{"compound": "Ga₂O₃", "space_group": "#160", "method": "LDA", "average volume per atom [Å³ per atom]": 10.3, "measured": "Ga2O3 (C2/m): volume 10.44 Å³/atom (273 K, diffraction)"}
{"compound": "InAu", "space_group": "#221", "method": "PET-OMat-S (machine-learned potential)", "E_form [eV/atom]": -0.12, "measured": "InAu (phase not stated): formation enthalpy -10.8 kcal/mol (298.15 K)"}
{"compound": "CaB₆", "space_group": "#221", "method": "r2SCAN", "lowest zone-center optical phonon frequency (negative if imaginary) [cm⁻¹]": 139.2}
{"compound": "SnGeO₄", "space_group": "#82", "method": "PBE", "ρ_calc [g cm⁻³]": 3.611, "mean nearest-neighbour distance [Å]": 1.804, "cell length a [Å]": 5.470, "c [Å]": 7.850, "average distance from the Ge site to its 4 nearest neighbors [Å]": 1.770}